DFT results

| compound | symmetry | case | method | remark | result | lab value |
|---|---|---|---|---|---|---|
| ferroelectric NbLiO3 | - | - | r2SCAN+D4 | - | static k value 34.5 | static permittivity = 28 (single crystal, 298 K, component along modulating field) |
| Cd4As2Br3 | Pa-3 | - | vdW-DF3-opt2 | - | V/N 28.4 Å³/atom | volume = 27.95 Å³/atom (150 K, diffraction) |
| CrS | C2/c | - | OFR2 | in its own antiferromagnetic order | magnetization M 0.00 μB per atom | - |
| cubic Co3O4 | - | - | B3LYP | - | orientation-averaged shear modulus G 98.7 GPa; polycrystalline elastic modulus E 257 GPa; orientation-averaged Poisson's ratio 0.302; single-crystal elastic constant C11 314 GPa; single-crystal elastic constant C12 168 GPa; single-crystal elastic constant C13 168 GPa | shear modulus = 83.7 GPa (polycrystal, 295 K, resonant ultrasound spectroscopy), Young's modulus = 219 GPa (polycrystal, 295 K, resonant ultrasound spectroscopy), Poisson's ratio = 0.308 (polycrystal, 295 K, resonant ultrasound spectroscopy) |
| α-SnS | - | - | MACE-MPA-0 (a learned potential that was trained on PBE), at its own relaxed structure and not DFT's | - | V/N 26.1 Å³/atom | volume = 24.31 Å³/atom (diffraction) |
| UN | Fm-3m | - | rVV10 | - | magnetization M 0.68 μB per atom | - |
| PbFeO4B | Pnma | - | LAK | - | single-crystal elastic constant C33 129 GPa; single-crystal elastic constant C44 69.3 GPa; single-crystal elastic constant C66 44.2 GPa | - |
| vacancy-ordered double perovskite SnRb2Br6 | - | on the r2SCAN+rVV10 structure | B3LYP | - | calculated band gap 2.49 eV | - |
| Rh3Ce | Pm-3m | - | vdW-DF3-opt2 | - | lattice parameter a 4.031 Å | a = 4.023 Å (Cu3Au type) |
| neighborite (MgNaF3) | - | - | optB86b-vdW | - | orientation-averaged shear modulus G 43.6 GPa; polycrystalline elastic modulus E 109 GPa; orientation-averaged Poisson's ratio 0.248; single-crystal elastic constant C11 138 GPa; single-crystal elastic constant C12 41.0 GPa; single-crystal elastic constant C13 50.2 GPa | shear modulus = 46.7 GPa (orthorhombic perovskite, single crystal, 298 K, isotropic average) |
| CsAg5Te3 | P42/mnm | on the r2SCAN+rVV10 structure | mTASK | - | calculated band gap 0.58 eV | - |
| AlSb | F-43m | - | r2SCAN0 | without LO-TO splitting | highest phonon wavenumber at q = 0 (without LO–TO splitting) 324 cm⁻¹ | highest zone-centre phonon = 319 cm⁻¹ (infrared reststrahlen reflectivity) |
| cubic Laves phase Al2Y | - | - | r²SCAN | - | ΔHf -0.58 eV atom⁻¹ | formation enthalpy = -160.4 kJ/mol (Calvet calorimetry) |
| langasite-type TaGa3Sr3Si2O14 | - | - | r2SCAN+D3 | of the electrons alone, at long wavelengths | refr. index 1.80; refractive index anisotropy (Δn) 0.0597 | - |
| L21 SnNbNi2 | - | - | r2SCAN+D4 | - | ΔHf -0.21 eV atom⁻¹ | - |
| hausmannite (Mn3O4) | - | - | rev-vdW-DF2 | - | V/N 11.0 Å³/atom | volume = 11.21 Å³/atom (diffraction) |
| hcp Ho | - | - | r2SCAN0 | - | V/N 32.4 Å³/atom | volume = 31.12 Å³/atom (diffraction) |
| chalcopyrite SnZnAs2 | I-42d | - | optB88-vdW | - | ΔHf -0.19 eV atom⁻¹ | formation enthalpy = -58.6 kJ/mol |
| perovskite KCoF3 | Pm-3m | - | r2SCAN+D4 | - | calculated minimum direct band gap 1.82 eV | - |
| antifluorite Be2C | - | - | r2SCAN+D4 | - | calculated minimum direct band gap 4.66 eV | - |
| BiTeI | P3m1 | - | PBEsol | - | ΔHf -0.34 eV atom⁻¹ | formation enthalpy = -82.58 kJ/mol (298 K, EMF data of Aliev and Babanly 2008) |
| hexagonal La2O2S | - | on the r2SCAN structure | G0W0 and the Bethe-Salpeter equation, for the lowest exciton, which may be dark or indirect | estimated for the indirect exciton, with the direct one at 5.00 eV | calculated optical gap E_opt 4.26 eV | - |
| CsLu7S11 | Cmce | - | BLYP | - | lattice parameter a 15.674 Å; lattice parameter b 13.639 Å; c-axis lattice parameter 19.185 Å | a = 15.228, b = 13.357, c = 18.777 Å (293 K, diffraction, on the paper's own axes) |
| AgTaO3 | R3c | on the r2SCAN structure | G0W0 from PBE | - | calculated band gap 3.49 eV | - |
| Heusler GaTiCo2 | - | - | BEEF-vdW | - | V/N 12.6 Å³/atom | volume = 12.47 Å³/atom (diffraction) |
| inverse spinel Fe2CoO4 | Imma | - | r²SCAN | - | cohesion energy 5.20 eV atom⁻¹ | - |
| PbTl4Te3 | I4/mcm | - | LAK | - | calculated band gap 0.77 eV | band gap = 0.19 eV (tetragonal, single crystal, ellipsometry / UV-vis diffuse reflectance) |
| FeGe(OH)6 | P1 | - | r2SCAN+D3 | D3 may have made this false | calculated band gap 1.11 eV | - |
| α-As | - | - | r²SCAN | it relaxed far from the starting structure | polycrystalline elastic modulus E 33.2 GPa; orientation-averaged Poisson's ratio 0.227; single-crystal elastic constant C12 20.5 GPa; single-crystal elastic constant C13 7.0 GPa; single-crystal elastic constant C33 6.6 GPa; single-crystal elastic constant C44 1.8 GPa | Young's modulus = 75.8 GPa, C12 = 30.3 GPa (trigonal, single crystal, 298 K), C13 = 64.3 GPa (single crystal, ultrasonic pulse echo), C33 = 58.7 GPa (trigonal, single crystal, 298 K), C44 = 22.6 GPa (α-As) |
| alpha-NbO2 | I4_1/a | - | HSE06 | - | calculated minimum direct band gap 1.61 eV | - |
| trirutile Ta2ZnO6 | - | - | r²SCAN | - | ΔHf -2.79 eV atom⁻¹ | - |
| gamma-CuBr | - | - | HSE06 | - | orientation-averaged shear modulus G 11.7 GPa; polycrystalline elastic modulus E 32.1 GPa; orientation-averaged Poisson's ratio 0.370; single-crystal elastic constant C11 50.2 GPa; single-crystal elastic constant C12 36.9 GPa; single-crystal elastic constant C13 36.9 GPa | C11 = 43.5 GPa, C12 = 34.9 GPa |